At the GGA-PBE level, C3GeSi4 (space group P-43m) shows a volume per atom of 13.0 A^3/atom.
According to DFT-LDA, Al2B3GaN3P3 (space group P-62m) has a volume per atom of 14.3 A^3/atom.
At the MACE-MPA-0 (machine-learned potential) level, CoRu (space group P2/m) shows a volume per atom of 12.5 A^3/atom.
At the Stillinger-Weber (force field) level, ordered Cd0.5Hg0.5Se0.5Te0.5 (space group R3m) shows a volume per atom of 30.7 A^3/atom.
At the GGA-PBEsol level, InO3Sc (space group R3c) shows a volume per atom of 12.1 A^3/atom.
At the rVV10 level, CdI2-type hafnium(IV) sulfide shows a volume per atom of 22.7 A^3/atom.
According to DFT-LDA, ordered Al0.25In0.5Ga0.25As0.75P0.25 (space group Cm) has a volume per atom of 24.1 A^3/atom.
According to optB88-vdW, Hf2S6Sn (space group C2/m) has a volume per atom of 22.9 A^3/atom.
According to r²SCAN, ordered In0.5Ga0.5N (space group R-3m) has a volume per atom of 11.0 A^3/atom.
At the MACE-MPA-0 (machine-learned potential) level, N5Sc3Y2 (space group C2/m) shows a volume per atom of 12.9 A^3/atom.
At the GGA-PBE level, PdRuSi4 (space group R-3m) shows a volume per atom of 15.7 A^3/atom.
According to GGA-PBEsol, AsCdP (space group I2_12_12_1) has a volume per atom of 23.1 A^3/atom.
At the GGA-PBEsol level, AlInN3Sc (space group P3m1) shows a volume per atom of 10.7 A^3/atom.
When Rh (Fm-3m) is measured, the volume is 13.75 Å³/atom (diffraction). According to PET-OMAD-S (machine-learned potential), Rh (space group Fm-3m) has a volume per atom of 13.5 A^3/atom.
At the PET-OMat-S (machine-learned potential) level, V2AlC MAX phase (space group P63/mmc) shows a volume per atom of 12.0 A^3/atom.
Measurements on PbPd3 (Pm-3m) find a volume of 16.16 Å³/atom (diffraction). According to MACE-MPA-0 (machine-learned potential), L12 PbPd3 has a volume per atom of 17.5 A^3/atom.
According to PET-OMat-S (machine-learned potential), AgCuInPd (space group P3m1) has a volume per atom of 17.3 A^3/atom.
Experiment gives CuNaSe (P4/nmm) a volume of 19.11 Å³/atom (diffraction). According to GGA-PBEsol, CuNaSe (space group P4/nmm) has a volume per atom of 18.4 A^3/atom.
At the r²SCAN level, ordered Cd0.5Zn0.5Se (space group P3m1) shows a volume per atom of 25.7 A^3/atom.
At the GGA-PBEsol level, GeN2OTi (space group P2_1) shows a volume per atom of 15.4 A^3/atom.
At the SevenNet-0 (machine-learned potential) level, ordered Mg2AsBr0.5Cl0.5 (space group P2/m) shows a volume per atom of 23.0 A^3/atom.
In experiments on LaMn2Si2 (I4/mmm), the volume is 17.96 Å³/atom (diffraction). At the SevenNet-0 (machine-learned potential) level, LaMn2Si2 (space group I4/mmm) shows a volume per atom of 17.1 A^3/atom.
Experimentally, ThAs (Fm-3m) has a volume of 26.62 Å³/atom (diffraction). At the GGA-PBEsol level, B1 thorium monoarsenide shows a volume per atom of 26.3 A^3/atom.
According to GGA-PBE, AlCrMo (space group I4mm) (remark: doubtful) has a volume per atom of 14.2 A^3/atom.